C16H10HgN4O2 (P-1): calculated and measured properties

Volume: calculated: PET-OMat-S+D3(BJ) (machine-learned potential) 10.24 Å³/atom; r²SCAN+rVV10 10.08 Å³/atom; r²SCAN+D3(BJ) 10.21 Å³/atom; rVV10 10.3 Å³/atom; HSE06+D3 10.54 Å³/atom | experiment: 10.44 Å³/atom (85 K, diffraction)